Computed values

[r2SCAN] Ca3PbSe4 (Pm-3m): mass fraction released as Se in the first step = 12.3 %
[r2SCAN] AuCsO2 (Cmcm): calculated minimum direct energy gap = 2.25 eV
[r2SCAN] Ag2HgS4Si (I-42m): magnetic moment = 0.00 μB per atom
[PBEsol+DMFT at 600 K, paramagnetic] F4FeRb2 (I4/mmm), double counting: following, kelvin: 600: charge gap of the paramagnetic DMFT solution = 4.6 eV, max. long-lived local moment m_z (DMFT, PM phase) = 3.9 Bohr magnetons, largest equal-time local moment along one axis in DMFT = 3.93 Bohr magnetons
[r2SCAN+rVV10] ClCrS (Imma) (remark: the magnetic order is undecided): magnetic moment = 0.00 μB per atom
[PBE] F6ScZr (Fm-3m): formation energy from the elements = -3.66 eV/atom
[PBEsol, on the structure from r2SCAN+rVV10] BaTe2 (I4/mcm): optical dielectric constant ε_∞ (PBEsol) = 8.93
[HSE06] Cl4HgNa2 (Pbam): calculated minimum direct energy gap = 3.65 eV
[the learned potential PET-MAD, at its own relaxed structure and not DFT's] RuAlGe (P4/nmm): MLIP-relaxed volume = 15.87 Å³/atom, ΔE_f (MLIP-only relaxation) = -0.403 eV/atom, ML-potential energy above competing phases at the potential's own optimised structure = 117 meV atom⁻¹
[PBE] Rb4KAu5 (I4/m): density ρ = 5.13 g/cm3, energy relative to competing phases = 23 meV atom⁻¹, cohesive energy = 2.17 eV/atom
[r2SCAN] Nb2O3Ti (P4/mmm): density ρ = 6.47 g/cm3, energy relative to competing phases = 20 meV atom⁻¹, cohesive energy = 6.75 eV/atom, density of states at the Fermi energy = 0.20 per eV per atom
[r2SCAN] AlAuBe (F-43m): bulk modulus K = 116 GPa
[r2SCAN] RuRh3B4 (P-6m2): magnetic moment = 0.00 μB per atom
[r2SCAN] Hf3In2Pt4W (Cmmm): magnetic moment = 0.00 μB per atom
[r2SCAN] Fe3Ni (R-3m): max. atomic moment = 2.86 Bohr magnetons, magnetisation μ_0M = 2.29 T, Fermi-level spin polarization magnitude = 49 %, energy gain of the FM state over the most stable alternative spin configuration = 161 meV per magnetic atom
[r2SCAN+rVV10] BCsH4O4 (C2): formation energy from the elements = -1.64 eV/atom
[r2SCAN+rVV10] I2Pt (P41212): density ρ = 7.77 g/cm3, cohesive energy = 3.10 eV/atom; vs measured: I2Pt (P21/c): density 7.65 g/cm³; I2Pt (phase not stated): cohesive energy 2.87 eV per atom (heats of formation)
[HSE06] AlBr6NaRb2 (Fm-3m): formation energy from the elements = -1.60 eV/atom
[r2SCAN+D4] GeHfTe4 (Cmc21): volume per atom = 30.1 Å³/atom; vs measured: volume 29.03 Å³/atom (290 K, diffraction)
[PBE] CsGaS2 (I-42d): volume per atom = 29.6 Å³/atom; vs measured: CsGaS2 (C2/c): volume 30.83 Å³/atom (diffraction)
[PBE] vacancy-ordered double perovskite Rb2TiCl6 (Fm-3m): volume per atom = 30.0 Å³/atom; vs measured: volume 27.13 Å³/atom (diffraction)
[HSE06] F6NaNi2Rb (P4/mmm): calculated minimum direct energy gap = 6.24 eV
[r2SCAN+rVV10] Hg2TeBr6 (P1): formation energy from the elements = -0.41 eV/atom
[r2SCAN+U] Mo2O5 (P21/m): magnetic moment = 0.00 μB per atom